Task: estimate the evGW0@PBEsol result for LiBeZrAu [#216].
Answer: calculated band gap 1.2 eV

Q: What does HSE06 give for NbC [#189]?
A: The calculated band gap is 0.0 eV.
Experimentally, NbC (Fm-3m) has a band gap of 0 eV (a metal, no gap).